IrY (#194) by DFT-PBEsol => bulk modulus B 118 GPa
Al5CoY (#123), +1% axial strain in the [100] direction by r2SCAN+rVV10 => electronic DOS in a window of about ±0.2 eV centered on the Fermi energy 0.256 states/eV per atom, strain-induced change in total energy 1.016 meV/atom, applied uniaxial stress (σ > 0 for tension) 1.972 GPa
MgLa2SiO6 (R-3) by DFT-PBEsol (remark: doubtful: two programs disagree under PBEsol) => VRH shear modulus G 59.02 GPa, E_Hill 159.4 GPa, polycrystalline Poisson's ratio ν (Hill average) 0.350, longitudinal sound velocity vl (polycrystalline) 6.295 km s⁻¹, transverse sound velocity vt of the polycrystalline aggregate 3.020 km s⁻¹, ΘD (elastic) 455.5 K
Be5Se2Te3 (#119) by GFN1-xTB (tight binding) (remark: without LO-TO splitting) => ω_max(Γ) 677 cm-1
Pb2Sn2S3Te (Pmmm) by DFT (LDA) => maximum phonon frequency at Γ (simulation cell) 221.2 cm-1
Al2TaTi5C4 (#164) by MACE-MPA-0 (machine-learned potential) => atomic volume 13 Å^3/atom
Pd5Co (#189), +2.25% biaxial strain parallel to (10-10), zero out-of-plane strain by MEAM (force field) (remark: without LO-TO splitting) => ω_max(Γ) 208 cm-1
L12 FeNi3 (#221), -2% axial strain in the [110] direction by DFT-r2SCAN => electronic DOS in a window of about ±0.2 eV centered on the Fermi energy 0.586 states/eV per atom, Fermi velocity averaged over the Fermi surface 3.877 10⁵ m/s, spin polarisation near the Fermi level -55.49 %, highest spin magnetic moment among all atomic sites 3.199 Bohr magnetons, strain-induced change in total energy 4.420 meV/atom, applied uniaxial stress (σ > 0 for tension) -6.575 GPa [experimental value: unstrained FeNi3 (Pm-3m): ordered moment = 2.75 μB (for Fe, neutron diffraction)]
PtLa2Se (#166) by rMGGAC => electronic DOS in a window of about ±0.2 eV centered on the Fermi energy 0.589 states/eV per atom, Fermi velocity averaged over the Fermi surface 2.725 10⁵ m/s
TaCoSn (F-43m), on the lattice of VCoSn by rSCAN => highest spin magnetic moment among all atomic sites 0.000 Bohr magnetons
Ru6WNbSi4 (#139) by mBEEF => atomic volume 13 Å^3/atom
Nb4WCr (P4/mmm) by PBEsol+DMFT => largest lasting magnetic moment of any d shell in the paramagnetic regime 0.451 Bohr magnetons, largest instantaneous d-electron local moment 2.007 Bohr magnetons, m*/m_band 1.201
K2TeBr4I2 (I4/m), -3% biaxial strain in the (001) plane by DFT-PBEsol => lowest optical phonon frequency at Γ (imaginary shown as negative) 19.00 cm-1, mean clamped-ion dielectric constant 4.963, zero-frequency electronic refractive index (directional average) 2.228, optical birefringence (extraordinary minus ordinary) 0.181
BSiAsN4 (#146) by DFT-HSE06 => calculated Eg^dir 5.746 eV, hole effective mass (harmonic mean over directions) 1.268 m_0
W4Nb2TaTi (#12) by DFT-r2SCAN => electronic DOS in a window of about ±0.2 eV centered on the Fermi energy 0.957 states/eV per atom
Sr3Sc2O6 (I4/mmm), +1.2% biaxial strain in the (001) plane by r2SCAN+rVV10 => atomic volume 15 Å^3/atom
Bi3Cs4SbN4 (#8) by DFT-HSE06 (remark: doubtful: it relaxed to a cell whose proportions differ from the given one's by over 8%) => formation enthalpy -0.2 eV/atom
SrHfO3 (R-3c) by DFT-PBEsol => atomic volume 14 Å^3/atom
Sr4GeTeI2 (#10), -1.5% axial strain in the [100] direction by PET-OMAD-S (machine-learned potential) => strain-induced change in total energy 0.920 meV/atom, applied uniaxial stress (σ > 0 for tension) -0.528 GPa
Mg3Ir2Rh (#123), constrained to the RhNi2Mg3 lattice by DFT-r2SCAN => electronic DOS in a window of about ±0.2 eV centered on the Fermi energy 0.647 states/eV per atom
CsYIn2Br6 (R3), on the lattice of CsLaIn2Br6 by DFT-HSE06 => lowest optical phonon frequency at Γ (imaginary shown as negative) 26.97 cm-1
Al3Zn2NiY3 (#189) by DFT-r2SCAN => formation enthalpy -0.6 eV/atom
NbRbSe3 (#36) by SOGGA11 (remark: doubtful: it relaxed to a cell whose proportions differ from the given one's by over 8%) => lowest optical phonon frequency at Γ (imaginary shown as negative) 19.53 cm-1
Cu3PTe4 (#215) by DFT-PBEsol (remark: without LO-TO splitting) => ω_max(Γ) 258 cm-1
Ga2Se2Te (#166) by r2SCAN+rVV10 => lowest optical phonon frequency at Γ (imaginary shown as negative) -50.61 cm-1
LiKTe (#187) by r2SCAN+D3(BJ) => atomic volume 31 Å^3/atom [experimental value: LiKTe (P4/nmm): volume = 30.12 Å³/atom (diffraction)]
VW2N3 (Cm) by DFT-HSE06 => calculated bandgap energy 0.0 eV
AuPtScMg (#216) by DFT (LDA) => lowest optical phonon frequency at Γ (imaginary shown as negative) 72.25 cm-1
GaY2La (#123) by DFT (LDA) => electronic DOS in a window of about ±0.2 eV centered on the Fermi energy 0.948 states/eV per atom, Fermi velocity averaged over the Fermi surface 3.156 10⁵ m/s
HfZr2S6 (P-31m) by PET-OMat-S+D3(BJ) (machine-learned potential) => atomic volume 22 Å^3/atom
HgCu2SiSe2Te2 (#5) by PET-MAD-S 1.6 (machine-learned potential) => VRH shear modulus G 23.18 GPa, E_Hill 61.26 GPa, polycrystalline Poisson's ratio ν (Hill average) 0.321, longitudinal sound velocity vl (polycrystalline) 3.729 km s⁻¹, transverse sound velocity vt of the polycrystalline aggregate 1.914 km s⁻¹, ΘD (elastic) 217.7 K
Ca3SeC3 (Cmmm), +1% uniaxial strain along [010] by PBEsol+D4 => atomic volume 20 Å^3/atom